DFT results

As measured, YAg2In (Fm-3m) has a volume of 20.66 Å³/atom (diffraction). At the DFT (r2SCAN) level, Heusler YAg<sub>2</sub>In shows a mean atomic volume of 21 A^3/atom.

According to DFT (PBEsol), AgMg2InTe4 (space group I-42m) has a mean atomic volume of 33 A^3/atom.

Experiment gives NaCaAsO4 (Pnma) a volume of 14.32 Å³/atom (173 K, diffraction). At the DFT (r2SCAN) level, NaCaAsO<sub>4</sub> (space group Pnma) shows a mean atomic volume of 14 A^3/atom.

According to hybrid DFT (HSE06), stannite Cu<sub>2</sub>ZnGeTe<sub>4</sub> has a mean atomic volume of 27 A^3/atom.

At the hybrid DFT (HSE06) level, Cu<sub>2</sub>SnSeS<sub>2</sub> (space group Cmc2<sub>1</sub>) shows a mean atomic volume of 21 A^3/atom.

At the r2SCAN+rVV10 level, MgHgCd<sub>2</sub>Te<sub>4</sub> (space group I-4) shows a mean atomic volume of 34 A^3/atom.

At the r2SCAN+U level, Mg<sub>3</sub>CoV<sub>16</sub>O<sub>36</sub> (space group I4) shows a mean atomic volume of 12 A^3/atom.

Experimentally, VIr (Cmmm) has a volume of 13.67 Å³/atom (diffraction). At the DFT (r2SCAN) level, α-VIr shows a mean atomic volume of 14 A^3/atom.

According to r2SCAN+U, Zn<sub>4</sub>Cr<sub>3</sub>Mo(P<sub>2</sub>O<sub>7</sub>)<sub>4</sub> (space group P1) has a mean atomic volume of 11 A^3/atom.

At the r2SCAN+rVV10 level, Ca<sub>5</sub>In<sub>2</sub>Sb<sub>6</sub> (space group Pbam) shows a mean atomic volume of 30 A^3/atom.

At the DFT (r2SCAN) level, Sr<sub>24</sub>Nb<sub>15</sub>TeO<sub>64</sub> (space group R3m) shows a mean atomic volume of 16 A^3/atom.

According to hybrid DFT (HSE06), Ga<sub>27</sub>As<sub>26</sub>N (space group F-43m) has a mean atomic volume of 22 A^3/atom.

According to hybrid DFT (HSE06), CuInSnSe<sub>4</sub> (space group I-4) has a mean atomic volume of 27 A^3/atom.

At the r2SCAN+rVV10 level, TiVSe<sub>4</sub> (space group P2/m) shows a mean atomic volume of 21 A^3/atom.

At the r2SCAN+rVV10 level, MgHg<sub>2</sub>Te<sub>2</sub>S (space group Cmc2<sub>1</sub>) shows a mean atomic volume of 30 A^3/atom.

At the DFT (r2SCAN) level, Al₂Cu₃Ce (space group Cmmm, No. 65) shows a mean atomic volume of 16 A^3/atom.